When AuBe5-type ZrNi5 in F-43m is calculated with r2SCAN (remark: doubtful), the density of states within about 0.4 eV of the Fermi energy is 0.865 states/eV per atom and the spin polarization around the Fermi energy is -45.93 %.

We ran MACE-MPA-0 (machine-learned potential) on C54-TiSi<sub>2</sub> and found that its average volume per atom is 14 Å^3/atom. As measured, it has a volume of 14.14 Å³/atom (diffraction).

When Co<sub>2</sub>MoTa<sub>3</sub> in Fmm2 is calculated with EAM (force field), the average volume per atom is 15 Å^3/atom.

We ran PBEsol on the (010) facet of beta-WP<sub>2</sub> (22.4-Å-thick slab) and found that its density of states within about 0.2 eV of the Fermi energy is 0.295 states/eV per atom.

When a (010) surface slab of In<sub>2</sub>Mg (film thickness ca. 9 Å, Miller indices {001} in the underlying tetragonal lattice, Cd substitution at the outermost In positions) is calculated with LDA, the density of states within about 0.2 eV of the Fermi energy is 0.563 states/eV per atom.

We ran PBE on the (100) facet of ordered Sn<sub>0.5</sub>Ge<sub>0.5</sub>O<sub>2</sub> in P-42<sub>1</sub>m (4.7-Å-thick slab) and found that its CBM depth below vacuum is 5.9 eV.

When the (010) facet of ordered GeS<sub>0.2</sub>Te<sub>0.8</sub> in Cm (6.1-Å-thick slab) is calculated with LDA, the mean NN distance is 2.577 Å, the slab thickness between the outermost nuclei is 4.088 Å and the shortest interatomic distance is 2.217 Å.

When MgSb2 in P21/m is calculated with PBEsol, the density of states within about 0.2 eV of the Fermi energy is 0.330 states/eV per atom.

When ordered HfS<sub>0.5</sub>SeTe<sub>0.5</sub> in P3m1 is calculated with LDA (remark: doubtful: it includes the strain energy of another functional's geometry), the ΔE<sub>f</sub> is -1.3 eV/atom.

We ran PBEsol on ordered Rb<sub>0.75</sub>Na<sub>0.25</sub>LiO in Pm and found that its largest normal-mode wavenumber at the simulation cell's Brillouin-zone center is 713.6 cm^-1.

When L12 Pt<sub>3</sub>Mn is calculated with PBE, the computed band gap is 0.0 eV.

When the (110) facet of L10 FeNi (8.7-Å-thick slab) is calculated with PBEsol, the mean NN distance is 2.441 Å, the slab thickness between the outermost nuclei is 6.970 Å and the shortest interatomic distance is 2.424 Å.

When the (010) facet of Sn<sub>2</sub>PbO<sub>3</sub> in P2<sub>1</sub>/m (3.9-Å-thick slab) is calculated with MACE-MPA-0 (machine-learned potential), the E<sub>surf</sub> is 0.4 J m-2.

When CsCl-type FeTi is calculated with LDA, the density of states within about 0.4 eV of the Fermi energy is 0.427 states/eV per atom.

When CoCuAl3 in P3m1 is calculated with SevenNet-l3i5 (machine-learned potential), the average volume per atom is 14 Å^3/atom.

When Cu<sub>3</sub>AgCo in Imm2 is calculated with PBE, the magnetization M is 0.3 μB per atom.

When a Va<sub>Ag</sub><sup>×</sup> center in AgLi<sub>3</sub> in Fm-3m (32-atom host supercell) is calculated with PBE+D3(BJ), the density of states within about 0.4 eV of the Fermi energy is 0.368 states/eV per atom.

We ran r2SCAN on ZrS<sub>2</sub> in P-3m1 and found that its computed band gap is 1.0 eV. In the lab, it shows a band gap of 1.82 eV.

We ran PET-OMat-S (machine-learned potential) on Pt<sub>9</sub>Ni<sub>3</sub>Fe<sub>2</sub>Mn<sub>2</sub> in I4/mmm and found that its average volume per atom is 14 Å^3/atom.

When the (100) facet of β-GaAlO<sub>3</sub> (17.7-Å-thick slab) is calculated with SevenNet-l3i5+D3(BJ) (machine-learned potential), the E<sub>surf</sub> is 0.7 J m-2.

When Sn substituting for In in SrInAl2Sb in P3m1 (25% Sn) is calculated with PBEsol, the unit-cell edge length a is 4.569 Å, the c is 7.662 Å, the ⟨d⟩ from the doped site to its 4 NNs is 2.744 Å and the per-atom volume change ΔV/V<sub>0</sub> is 0.149 %.

When the (010) facet of SiO<sub>2</sub> in Pna2<sub>1</sub> (17.8-Å-thick slab) is calculated with PBE0@PBE, the CBM depth below vacuum is 3.4 eV. As measured, SiO2 (phase not stated) has an electron affinity of 0.9 eV.

We ran SCAN on the (11-20) facet of InAlSbBi in R3m (6.9-Å-thick slab) and found that its CBM depth below vacuum is 4.6 eV.

When the (10-10) facet of Ag<sub>3</sub>Ca<sub>3</sub>P<sub>2</sub>As in P-62m (6.0-Å-thick slab) is calculated with LDA (remark: doubtful: it includes the strain energy of another functional's geometry), the E<sub>surf</sub> is 1.3 J m-2.